Computed values

As2 K3 S8 Sm1 (C2/c) by vdW-DF2 => lattice parameter a 10.624 Å, cell length b 19.367 Å, unit cell dimension c 8.922 Å, interaxial angle β 115.94 degrees
Ge1 In2 Li2 S6 (Cc) by r2SCAN0 => lattice parameter a 12.246 Å, cell length b 7.141 Å, unit cell dimension c 12.195 Å, interaxial angle β 110.04 degrees [experiment: a = 12.165, b = 7.084, c = 12.131 Å (single crystal, 296 K, single-crystal diffraction, on the paper's own axes)]
ilmenite MgTiO₃ by vdW-DF2 => lattice parameter a 5.150 Å, unit cell dimension c 14.199 Å [experiment: a = 5.054, c = 13.898 Å (ilmenite, ceramic, hexagonal setting, X-ray diffraction)]
orthorhombic PtSi by DFT-r2SCAN => lattice parameter a 5.625 Å, cell length b 3.603 Å [experiment: a = 5.595, b = 3.603, c = 5.932 Å (diffraction, on the paper's own axes)]
HoFeO3 (Pnma) by r2SCAN+U => lattice parameter a 5.586 Å, cell length b 7.601 Å, unit cell dimension c 5.250 Å [experiment: a = 5.582, b = 7.585, c = 5.268 Å (orthorhombic perovskite, 7 K, Pnma setting, powder X-ray diffraction, on the paper's own axes)]
H1 Li1 O1 (P4/nmm) by SCAN => lattice parameter a 3.503 Å, unit cell dimension c 4.236 Å [experiment: a = 3.55, c = 4.35 Å (tetragonal)]
SbSBr (Pnma) by DFT-PBEsol => lattice parameter a 8.157 Å, cell length b 3.911 Å, unit cell dimension c 9.856 Å [experiment: a = 8.178, b = 3.934, c = 9.7 Å (diffraction, on the paper's own axes)]
rutile ZnF2 (P42/mnm) by r2SCAN+rVV10 => lattice parameter a 4.681 Å, unit cell dimension c 3.122 Å [experiment: a = 4.711, c = 3.132 Å (rutile)]
F2 Hg1 (Fm-3m) by B3LYP => lattice parameter a 5.620 Å [experiment: a = 5.54 Å (fluorite type)]
defect chalcopyrite HgIn₂Te₄ by DFT-r2SCAN => lattice parameter a 6.353 Å, unit cell dimension c 12.573 Å [experiment: a = 6.186, c = 12.37 Å (defect chalcopyrite, 298 K, structure assignment marked uncertain)]
C40 CrSi₂ by vdW-DF3-opt2 => lattice parameter a 4.396 Å, unit cell dimension c 6.344 Å [experiment: a = 4.431, c = 6.371 Å (hexagonal)]
I2 Mo1 (Cmce) by r2SCANh => lattice parameter a 16.682 Å, cell length b 12.780 Å, unit cell dimension c 12.774 Å [experiment: a = 15.803, b = 12.562, c = 12.562 Å (diffraction, on the paper's own axes)]
V5Si3 (I4/mcm) by vdW-DF2 => lattice parameter a 9.531 Å, unit cell dimension c 4.807 Å [experiment: a = 9.428, c = 4.75 Å (T1, tetragonal)]
cubic Lu₂O₃ by revPBE => lattice parameter a 10.514 Å [experiment: a = 10.396 Å (bixbyite)]
NaCl-type KI by r2SCAN0 => lattice parameter a 7.090 Å [experiment: a = 7.066 Å (cubic)]
Rh3 Sc1 (Pm-3m) by r2SCAN+rVV10 => lattice parameter a 3.882 Å [experiment: a = 3.903 Å (polycrystal)]
Ga3 Nb5 (I4/mcm) by DFT-PBE => lattice parameter a 10.355 Å, unit cell dimension c 5.079 Å [experiment: a = 10.301, c = 5.06 Å (diffraction)]
Cs₂AgBiBr₆ double perovskite by DFT-PBEsol => lattice parameter a 11.183 Å [experiment: a = 11.27 Å (cubic double perovskite, single crystal, single-crystal X-ray diffraction)]
Rh1 Sn2 (I4/mcm) by vdW-DF-cx => lattice parameter a 6.414 Å, unit cell dimension c 5.686 Å [experiment: a = 6.41, c = 5.65 Å (CuAl2 type (C16))]
K1 Sb1 (P2₁/c) by DFT-HSE06 => lattice parameter a 7.277 Å, cell length b 6.994 Å, unit cell dimension c 13.526 Å, interaxial angle β 115.53 degrees [experiment: a = 7.156, b = 6.917, c = 13.355 Å (diffraction, on the paper's own axes)]
Cu2 Sc1 (I4/mmm) by DFT-r2SCAN => lattice parameter a 3.272 Å, unit cell dimension c 8.335 Å
bcc Cr by LAK => lattice parameter a 3.021 Å [experiment: a = 2.88 Å (bcc, 298 K)]
Li2 O3 Si1 (Cmc2₁) by vdW-DF3-opt2 => lattice parameter a 9.377 Å, cell length b 5.373 Å, unit cell dimension c 4.685 Å [experiment: a = 9.394, b = 5.404, c = 4.649 Å (298 K, diffraction, on the paper's own axes)]
half-Heusler TiCoSb by B3LYP => lattice parameter a 5.892 Å [experiment: a = 5.882 Å (half-Heusler, MgAgAs type, ceramic, 300 K, X-ray powder diffraction with Ge standard)]